Computed values

Compound  Symmetry  Case  Method  Remark  Result  expt.
Al5C3N  P63mc  -2% biaxial strain in the (0001) plane  GGA-PBEsol  -  mean atomic volume 10.9 Å³/atom  unstrained Al5C3N (P63mc): volume 11.22 Å³/atom (diffraction)
Cu3Rh4Ge2  P-3m1  -  MACE-MPA-0 (machine-learned potential)  -  lowest optical phonon frequency at Γ (imaginary shown as negative) 87.33 cm-1  -
V2Co3  I4/mmm  -  GGA-PBEsol  -  lowest optical phonon frequency at Γ (imaginary shown as negative) 101.4 cm-1  -
Zr5MoN6  P-3m1  -  rMS-RPBEl  -  density of electronic states g(E) within roughly 0.4 eV on either side of the Fermi level 0.437 states/eV per atom  -
Cu6SnWSe4S4  Imm2, No. 44  -  HSE  -  calculated Eg (direct) 1.396 eV  -
sodium potassium thallium bromide (NaKTl2Br4)  Cmmm, No. 65  -  AM05  doubtful: it includes the strain energy of another functional's geometry  formation energy per atom -1.25 eV per atom  -
CaSr5As4  P-3m1  -  r²SCAN  -  calculated band-gap energy 1.09 eV  -
tantalum indium sulfide (TaInS2)  P-6m2, No. 187  uniaxial [0001] strain of +2.4%  r²SCAN  -  resistivity–mean free path product in the basal plane 17.05 10⁻¹⁶ Ω m²; product of resistivity and electron mean free path along the c direction 34.06 10⁻¹⁶ Ω m²; axial stress under uniaxial loading (tensile positive) 2.665 GPa  -
Ni5Cd  P4/mmm  -  LDA  -  density of electronic states g(E) within roughly 0.2 eV on either side of the Fermi level 1.502 states/eV per atom; spin polarisation near the Fermi level -67.98 %; highest spin moment of any atom 0.660 Bohr magnetons  -
Ti3S2Se4  P3m1, No. 156  biaxially strained by +1% in the (0001) plane, cell otherwise fixed  rVV10  without LO-TO splitting  highest phonon wavenumber at q = 0 (without LO–TO splitting) 329 cm-1  -
Co-Pt compound CoPt2  Immm, No. 71  -  r²SCAN  -  lowest optical phonon frequency at Γ (imaginary shown as negative) 102.9 cm-1  -
RbSi2N2I3  Pmmn  on the lattice of RbC2N2I3  HSE  -  calculated band-gap energy 0.00 eV  -
Co-Ni compound CoNi5  P4/mmm, No. 123  -  mBEEF  doubtful: it includes the strain energy of another functional's geometry  formation energy per atom -0.01 eV per atom  -
Cs2KRbAu4Se4  Imm2, No. 44  uniaxial [100] strain of -2%  r²SCAN  without LO-TO splitting  highest phonon wavenumber at q = 0 (without LO–TO splitting) 229 cm-1  -
In3AlAs2Sb2  P3m1  -  GGA-PBEsol  -  mean atomic volume 29.9 Å³/atom  -
TiSiC2  P3m1  at 12 GPa  PET-OMat-S (machine-learned potential)  -  mean atomic volume 11.2 Å³/atom  -
Hf-Mo-Ag compound Hf2MoAg  P4/mmm, No. 123  -  TM  -  density of electronic states g(E) within roughly 0.2 eV on either side of the Fermi level 0.787 states/eV per atom; average electron speed at the Fermi level 4.148 10⁵ m/s  -
titanium vanadium ruthenium silicide (TiVRu2Si4)  P4/mmm, No. 123  -  r²SCAN  doubtful: the cells may be in different spin or electronic states, so their differences needn't come from the stated change  density of electronic states g(E) within roughly 0.2 eV on either side of the Fermi level 0.559 states/eV per atom  -
rock-salt LaSb  Fm-3m  -  GGA-PBEsol  -  lattice parameter along the a axis 6.450 Å; volumetric mass density 6.453 g/cc; nearest-neighbor distance averaged over all atoms 3.225 Å; avg. distance from Sb to its 6 NNs 3.225 Å  a = 6.49 Å (powder, X-ray diffraction)
beta-MnB  -  biaxially strained by +2% in the (100) plane, cell otherwise fixed  HSE  -  magnetic moment per atom 1.60 Bohr magnetons per atom  unstrained MnB (Pnma): saturation moment per atom 0.96 μB (extrapolated to 0 K)
Li-Sn compound LiSn  P2/m, No. 10  -  GGA-PBEsol  -  mean atomic volume 19.9 Å³/atom  volume 20.53 Å³/atom (diffraction)
TaTi5C4Si2  P3m1  -  GGA-PBEsol  -  lowest optical phonon frequency at Γ (imaginary shown as negative) 82.12 cm-1; phonon-induced electrical resistivity parallel to the basal plane at 300 K 20.61 micro-ohm cm; ρc (phonon-limited, 300 K) 34.77 micro-ohm cm; electron-phonon coupling strength λ 0.335; 300 K electron mean free path 8.074 nm  -
scandium zinc aluminum oxide (ScZnAlO4)  R3m, No. 160  uniaxial [0001] strain of -1.2%  r²SCAN  -  mean atomic volume 10.8 Å³/atom  -
zinc-blende ZnSe  F-43m  +1.5% uniaxial strain along [001]  SOGGA  without LO-TO splitting  highest phonon wavenumber at q = 0 (without LO–TO splitting) 213 cm-1  unstrained ZnSe (zinc blende, F-43m): highest zone-centre phonon 205 cm⁻¹ (powder, 300 K, Raman scattering)
K2HSeI  P21/m, No. 11  -  r2SCAN+D3(BJ)  doubtful: it includes the strain energy of another functional's geometry  formation energy per atom -1.26 eV per atom  -
indium sulfide (InS)  Pnnm, No. 58  (100)-plane biaxial strain: -1.2%  HSE  doubtful: the result may owe much to the strain of another method's geometry  calculated band-gap energy 2.42 eV  unstrained InS (Pnnm): band gap 1.9 eV (single crystal, 300 K, optical measurements)
La-Zn-Sn compound La3Zn2Sn2  Immm, No. 71  -  rev-vdW-DF2  doubtful: it includes the strain energy of another functional's geometry  formation energy per atom -0.65 eV per atom  -
Sc2InSe  R3m  -  HSE  -  lowest optical phonon frequency at Γ (imaginary shown as negative) 81.48 cm-1  -
ZrTiGe2O8  Immm, No. 71  at 2.5 GPa  LDA  -  mean atomic volume 10.1 Å³/atom  -
silver cadmium bismuth oxide (Ag3Cd2BiO6)  C2/m, No. 12  -  r²SCAN  -  density of electronic states g(E) within roughly 0.4 eV on either side of the Fermi level 0.191 states/eV per atom  -
Pt2SSe2Te  P3m1, No. 156  -  BEEF-vdW  -  K0 24 GPa  -
cadmium zinc sulfide (Cd5ZnS6)  P3m1, No. 156  -  optB86b-vdW+U  -  calculated Eg (direct) 1.087 eV  -